{"compound": "monoclinic W3MoS2Se6", "space_group": "Pm, no. 6", "system": "ε_[010] = +4.5%, uniaxial", "method": "GW (G0W0@PBE)", "calculated smallest direct gap [eV]": 1.596}
{"compound": "monoclinic Sn2SSe3", "space_group": "C2/m, no. 12", "system": "(100) in-plane biaxial strain of +2%", "method": "HSE06@PBE", "calculated smallest direct gap [eV]": 0.978}
{"compound": "monoclinic W3MoS4Se4", "space_group": "Cm, no. 8", "system": "(100) in-plane biaxial strain of +0.8%", "method": "PBE0@PBE", "calculated smallest direct gap [eV]": 2.530}
{"compound": "zinc-blende InP", "space_group": "F-43m", "system": "-2% uniaxial strain along [110]", "lab value": "unstrained InP (sphalerite, F-43m): band gap 1.35 eV (at Γ)", "method": "GW (G0W0@LDA)", "calculated smallest direct gap [eV]": 0.949}
{"compound": "trigonal Ge3Si", "space_group": "P3m1, no. 156", "system": "(0001) in-plane biaxial strain of -0.75%", "method": "B3PW91", "calculated smallest direct gap [eV]": 1.235}
{"compound": "cubic trilithium antimonide (Li3Sb)", "space_group": "Fm-3m, no. 225", "lab value": "Li3Sb (Fm-3m): smallest direct gap 3.1 eV (film, optical)", "method": "GW (G0W0@PBE)", "calculated smallest direct gap [eV]": 3.236}
{"compound": "monoclinic AgH4InO4", "space_group": "P2/m, no. 10", "method": "HSE06@PBE", "calculated smallest direct gap [eV]": 2.111}
{"compound": "polar orthorhombic hafnium dioxide", "space_group": "Pca21, no. 29", "system": "(001) in-plane biaxial strain of -3.6%", "lab value": "unstrained HfO2 (phase not stated): smallest direct gap 5.9 eV", "method": "DFT-PBEsol", "calculated smallest direct gap [eV]": 4.344}
{"compound": "K2TaNbO6", "space_group": "R3m", "system": "+0.75% biaxial strain in the (0001) plane", "method": "PBE0@PBE", "calculated smallest direct gap [eV]": 4.828}
{"compound": "tetragonal InAlP2", "space_group": "P-4m2, no. 115", "system": "ε_[001] = -2%, uniaxial", "lab value": "Al0.5In0.5P (alloy, F-43m): smallest direct gap 2.69 eV (film, 5 K)", "method": "GW (G0W0@PBE)", "calculated smallest direct gap [eV]": 2.346}
{"compound": "tetragonal HfSnO4", "space_group": "P-4m2, no. 115", "method": "GW (G0W0@PBE)", "calculated smallest direct gap [eV]": 3.113}
{"compound": "zircon (ZrSiO4)", "method": "PW91", "calculated smallest direct gap [eV]": 4.795}
{"compound": "monoclinic Ga2BP3", "space_group": "Cc, no. 9", "method": "HSE06@PBE", "calculated smallest direct gap [eV]": 2.204}
{"compound": "double perovskite Ba2YBiO6", "space_group": "Fm-3m", "system": "on the lattice of Ba2YNbO6", "method": "GW (G0W0@PBEsol)", "calculated smallest direct gap [eV]": 4.143}
{"compound": "tetragonal NaBiZr2O6", "space_group": "P4mm, no. 99", "method": "HSE06@PBE", "calculated smallest direct gap [eV]": 4.336}
{"compound": "PbSnO2", "system": "two-dimensional crystal, uniaxially strained by +1.5% along a shortest lattice vector", "method": "DFT-HSE06", "calculated smallest direct gap [eV]": 3.433}
{"compound": "trigonal GaAlN2", "space_group": "P3m1, no. 156", "system": "(11-20) in-plane biaxial strain of -0.8%", "method": "GW (G0W0@PBE)", "calculated smallest direct gap [eV]": 3.968}
{"compound": "tetragonal Na3Cl2Br", "space_group": "I4/mmm, no. 139", "system": "(110) in-plane biaxial strain of +2%", "method": "HSE06@PBE", "calculated smallest direct gap [eV]": 5.754}
{"compound": "Na2MgGeO4", "space_group": "C2/m", "system": "+3% biaxial strain in the (001) plane", "method": "DFT-PBE", "calculated smallest direct gap [eV]": 2.596}
{"compound": "tetragonal SiGe", "space_group": "I-4m2, no. 119", "system": "ε_[110] = +1%, uniaxial", "method": "DFT-PBEsol", "calculated smallest direct gap [eV]": 0.404}
{"compound": "monoclinic Au4N3Cl3", "space_group": "C2, no. 5", "system": "ε_[010] = +3%, uniaxial", "method": "DFT-r2SCAN", "calculated smallest direct gap [eV]": 0.920}
{"compound": "rhombohedral LaYAl2O6", "space_group": "R32, no. 155", "method": "HSE06@PBE", "calculated smallest direct gap [eV]": 6.720}
{"compound": "trigonal BaCd2P2", "space_group": "P-3m1, no. 164", "lab value": "band gap 1.46 eV (powder, photoluminescence)", "method": "DFT-PBE", "calculated smallest direct gap [eV]": 0.757}
{"compound": "tetragonal Ba2HfPbO6", "space_group": "P4/mmm, no. 123", "system": "(001) in-plane biaxial strain of +0.75%", "method": "HSE06@PBE", "calculated smallest direct gap [eV]": 2.216}
{"compound": "tetragonal SrZrO2Te", "space_group": "P4/mmm, no. 123", "method": "GW (G0W0@PBEsol)", "calculated smallest direct gap [eV]": 2.591}
{"compound": "MgCdZn2S4", "space_group": "Amm2", "system": "+1.2% biaxial strain in the (010) plane", "method": "WC", "calculated smallest direct gap [eV]": 1.890}
{"compound": "LiNiO6I", "space_group": "P312", "method": "HSEsol", "calculated smallest direct gap [eV]": 2.915}
{"compound": "tetragonal SrAl2HfO6", "space_group": "I-42m, no. 121", "method": "DFT-PBEsol", "calculated smallest direct gap [eV]": 3.213}
{"compound": "monoclinic Ga3AlO6", "space_group": "Cm, no. 8", "system": "ε_biax = -2.25% in the (010) plane, all other strains zero", "lab value": "Al0.5Ga1.5O3 (alloy, monoclinic beta, C2/m): band gap 5.15 eV (film, XPS energy loss onset)", "method": "HSE06@PBE", "calculated smallest direct gap [eV]": 4.998}
{"compound": "SnSi4Ge5", "space_group": "Cm", "system": "+1.6% uniaxial strain along [001]", "method": "DFT-HSE06", "calculated smallest direct gap [eV]": 1.183}
{"compound": "tetragonal BaSr2Ti3O9", "space_group": "P4/mmm, no. 123", "system": "(001) in-plane biaxial strain of +1.6%", "method": "DFT-r2SCAN", "calculated smallest direct gap [eV]": 2.461}
{"compound": "monoclinic GeSi3", "space_group": "C2/m, no. 12", "system": "under an applied pressure of 4 GPa", "method": "HSE06@PBE", "calculated smallest direct gap [eV]": 1.399}